Computed values

Q: What does PBEsol give for TiPdPt2Si3Ge (space group No. 6) (uniaxially strained by -0.75% along [001])?
A: The volume is 15 Å³/atom.

Q: What does PET-OMat-S+D3(BJ) (machine-learned potential) give for ordered Ta0.5Nb0.5Sb (space group No. 1) (Cm site ordering)?
A: The volume is 21 Å³/atom.

Task: estimate the PBEsol result for In2AlAs3 (space group No. 6) (uniaxially strained by +1.2% along [100]).
Answer: volume 26 Å³/atom

Task: estimate the PBE result for Zn6STe5 (space group No. 8) (-1% equibiaxial strain in (010)).
Answer: volume 27 Å³/atom

Q: What does vdW-DF give for VMoZn6 (space group No. 123) (+1.6% equibiaxial strain in (100))?
A: The volume is 15 Å³/atom.

Task: estimate the LDA result for 2H-SiC (space group P63mc) (started as wurtzite).
Answer: volume 10 Å³/atom
As measured, SiC (P63mc) has a volume of 10.34 Å³/atom (diffraction).

Task: estimate the PBEsol result for Hg2Zn4Se5Te (space group No. 156).
Answer: volume 25 Å³/atom

Task: estimate the LDA result for willemite-II Si3N4.
Answer: volume 9 Å³/atom
Measurements on Si3N4 (P63/m) find a volume of 10.39 Å³/atom (150 K, diffraction).

Task: estimate the PBE result for Y2Ni3PCl (space group No. 160) (uniaxially strained by -2% along [0001]).
Answer: volume 18 Å³/atom

Task: estimate the PBE result for ordered Mg0.25Zn0.75O (space group No. 6).
Answer: volume 12 Å³/atom

Task: estimate the PET-OMAD-S (machine-learned potential) result for Sc2SeTe2 (space group No. 187).
Answer: volume 29 Å³/atom

Q: What does PBE give for Ca2FeSbO6 (space group No. 123)?
A: The volume is 12 Å³/atom.

Q: What does PBEsol give for ordered In0.5Al0.5 (space group No. 166)?
A: The volume is 21 Å³/atom.

Q: What does PBEsol give for ordered RuGe0.2Si0.8 (space group No. 166)?
A: The volume is 13 Å³/atom.

Task: estimate the PET-OMAD-S+D3(BJ) (machine-learned potential) result for lisitsynite (KBSi2O6).
Answer: volume 12 Å³/atom
In experiments on KBSi2O6 (P212121), the volume is 12.23 Å³/atom (diffraction).

Q: What does PET-OMAD-S (machine-learned potential) give for VWN2 (space group No. 166) (at a pressure of 5 GPa) (remark: doubtful: it relaxed to a cell whose proportions differ from the given one's by over 8%)?
A: The volume is 9 Å³/atom.

Q: What does PET-MAD-S 1.6 (machine-learned potential) give for Re3B (space group No. 63) (at a pressure of 10 GPa)?
A: The volume is 12 Å³/atom.
In experiments on Re3B (Cmcm) at ambient pressure, the volume is 12.21 Å³/atom (diffraction).

Q: What does PET-OMAD-S (machine-learned potential) give for GaScO3 (space group No. 161) (uniaxially strained by +0.8% along [11-20])?
A: The volume is 11 Å³/atom.

Q: What does PET-OMAD-S (machine-learned potential) give for ordered Ge0.7Si0.3 (space group No. 160)?
A: The volume is 22 Å³/atom.

Q: What does PBEsol give for ZrSe2 (space group Fm-3m)?
A: The volume is 23 Å³/atom.

Q: What does CHGNet 0.3.0 (machine-learned potential) give for Ga2AlP3 (space group No. 156) (-1% equibiaxial strain in (0001))?
A: The volume is 21 Å³/atom.

Task: estimate the PET-OMat-S (machine-learned potential) result for Cu3Se2 (space group P-421m).
Answer: volume 18 Å³/atom
Experimentally, it has a volume of 17.54 Å³/atom (diffraction).

Task: estimate the CHGNet 0.3.0 (machine-learned potential) result for bcc Sr.
Answer: volume 54 Å³/atom
Experimentally, Sr (Fm-3m) has a volume of 56.32 Å³/atom (diffraction).

Q: What does PBE give for CuZr (space group No. 8) (+1.5% equibiaxial strain in (001))?
A: The volume is 18 Å³/atom.

Task: estimate the PBEsol result for NiWO4 (space group No. 13) (-3% equibiaxial strain in (100)).
Answer: volume 10 Å³/atom
In experiments on unstrained NiWO4 (P2/c), the volume is 10.65 Å³/atom (diffraction).

Q: What does PBEsol give for SrFe2GeO6 (space group No. 123) (at a pressure of 2 GPa)?
A: The volume is 10 Å³/atom.

Task: estimate the PBE result for ZrGe3O8 (space group No. 65).
Answer: volume 11 Å³/atom

Q: What does PBE give for NiAs-type MoN (+2.25% equibiaxial strain in (0001))?
A: The volume is 10 Å³/atom.
When unstrained MoN (P63mc) is measured, the volume is 10.01 Å³/atom (diffraction).

Q: What does PBE give for ordered Hf0.75Zr0.25O2 (space group No. 111)?
A: The volume is 11 Å³/atom.

Q: What does PBEsol give for CoAg2Cu (space group No. 187)?
A: The volume is 14 Å³/atom.

Q: What does PET-MAD-S 1.6 (machine-learned potential) give for CuInTe2 (space group No. 166)?
A: The volume is 25 Å³/atom.
In experiments on CuInTe2 (I-42d), the volume is 29.33 Å³/atom (diffraction).

Task: estimate the PBE result for NiCu2AuSn2 (space group No. 107).
Answer: volume 17 Å³/atom